compound & space group & case & method & remark & result & observed \\
\hline
InAl2P2As & Imm2 & - & PBEsol & without LO-TO splitting & ω$_{max}$(Γ) 429 cm-1 & - \\
2H-WSe2 & P63/mmc & +1.5% shear strain between [11-20] and [0001] & HSE06+D3 & - & calculated VBM–CBM gap 1.52 eV & unstrained WSe2 (2H, P63/mmc): band gap = 1.2 eV (bulk, indirect) \\
defect chalcopyrite ZnGa$_2$Te$_4$ & - & - & r2SCAN & - & crystal density 5.512 g/cc; mean nearest-neighbour distance 2.643 Å; a 6.018 Å; unit-cell edge length c 11.90 Å; Zn-site bond length averaged over the 4 nearest neighbours 2.662 Å & density = 5.67 g/cm³ (defect chalcopyrite, structure uncertain), a = 5.937 Å (thiogallate) \\
orthorhombic TiPS & Immm, orthorhombic & - & PBEsol & without LO-TO splitting & ω$_{max}$(Γ) 454 cm-1 & - \\
Mn3VSe8 & P-3m1 & - & HSE06 & - & electronic density of states near the Fermi level (within about 0.4 eV) 0.224 states/eV per atom; spin polarization P close to the Fermi level 76.08 %; maximum local spin moment 3.742 μB & - \\
triclinic Ba$_2$CaB$_2$Se$_5$S & P1, triclinic & - & r2SCAN & - & V/N 27.1 Å3/atom & - \\
hcp Pd & P63/mmc & - & r2SCAN & - & bulk elastic modulus 184 GPa & Pd (Fm-3m): bulk modulus = 180.8 GPa (298 K, isothermal) \\
gamma-CsPbI$_3$ & - & -1% biaxial strain in the (001) plane & r2SCAN & - & V/N 46.1 Å3/atom & unstrained CsPbI3 (Pnma): volume = 44.51 Å³/atom (295 K, diffraction) \\